Calculated properties

Tersoff (force field) gives Ge3Si (space group P-4m2) (-1.5% biaxial strain in the (001) plane) an E(ε) − E(0) of 4.877 meV per atom and an average in-plane stress (σxx + σyy)/2 (tensile > 0) of -2.408 GPa.
DFT-PBEsol predicts that hexagonal Mo2CGe (space group P63/mmc) has an intrinsic resistivity at 300 K of 31 micro-ohm cm.
DFT-PBEsol gives NaCl-type lanthanum monotelluride (remark: doubtful) an electron-phonon coupling parameter of 0.412.
DFT (LDA) gives trigonal tantalum hafnium carbide (TaHfC2) (space group P-3m1) a lowest zone-center optical phonon frequency (negative if imaginary) of 43.83 1/cm.
Experimentally, MgAg (Pm-3m) has a volume of 16.85 Å³/atom (diffraction). DFT-PBEsol gives B2 MgAg (space group Pm-3m) an atomic volume of 18 Å³/atom.
SevenNet-l3i5 (machine-learned potential) predicts that WMoC (space group I-4m2) has an isotropic shear modulus μ (Hill approximation) of 77.08 GPa, an aggregate Young's modulus Y (VRH) of 208.5 GPa, a c11 of 496.8 GPa, a c12 of 189.7 GPa, a c13 of 170.9 GPa and a c33 of 233.9 GPa.
DFT-r2SCAN gives β-cristobalite silicon(IV) oxide (space group I-42d) (+2.25% (001) biaxial strain, out-of-plane dimension fixed) a nearest-neighbor distance averaged over all atoms of 1.613 angstrom, a shortest center-to-vertex distance in the Si coordination polyhedron of 1.613 angstrom and a longest Si bond length in the first coordination shell of 1.613 angstrom.
DFT-r2SCAN predicts that tetragonal TiAgAl2 intermetallic (space group P4/mmm) has a c13 of 89.53 GPa, a c33 of 167.6 GPa, a c44 of 82.42 GPa, a Drude plasma energy ħω_p averaged over directions of 4.533 eV, an ab-plane unscreened plasma frequency of 4.156 eV and a c-axis Drude plasma frequency of 5.206 eV.